Computed values

At the r²SCAN level, HfMoO₅ (Pm) shows a calculated band-gap energy of 0.83 eV.

In experiments on Ga0.5In0.5P (alloy, F-43m), the band gap is 1.9 eV (298 K, direct, random alloy (disordered Ga/In)). At the HSE06@PBE level, InGaP₂ (Cm) shows a calculated band-gap energy of 1.79 eV.

In experiments on P3N5 (amorphous), the optical gap is 5.1 eV (film, approximate value). At the PBE0@PBE level, gamma-P₃N₅ shows a calculated band-gap energy of 4.90 eV.

In experiments on bulk CdS (P63mc), the band gap is 2.58 eV (at 1.3 K). At the HSE06@PBE level, the (10-10) wurtzite CdS surface (10.7 Å film) shows a calculated band-gap energy of 2.37 eV.

At the GGA-PBE level, a (11-20) film of ScB₂ (about 8 Å thick, with Zr for the outermost Sc) shows a calculated band-gap energy of 0.00 eV.

According to HSE06@PBE, the (11-20) ZnSiN₂ surface (R3m) (6.2 Å film) has a calculated band-gap energy of 2.73 eV.

Measurements on bulk C (phase not stated) find a band gap of 5.4 eV. At the PBE0@PBE level, the (10-10) surface of hexagonal diamond (C) (4.4 Å film, hydrogen-capped) shows a calculated band-gap energy of 4.10 eV.

According to PBE+D3(BJ), a sheet of Hg₂PI (R3m) (1 layer) has a calculated band-gap energy of 0.00 eV.

According to GGA-PBE, BaSrHfZrO₆ (C2/c) has a calculated band-gap energy of 3.58 eV.

According to PBE0, Si₂SnGe (P31m) has a calculated band-gap energy of 1.48 eV.

In the lab, bulk TiGe2 (Fddd) shows a band gap of 0 eV (metallic, no gap). According to revPBE, the (001) C54 TiGe₂ surface (11.0 Å film) has a calculated band-gap energy of 0.00 eV.

At the LDA level, a (001) film of KCl (about 12 Å thick) shows a calculated band-gap energy of 4.86 eV.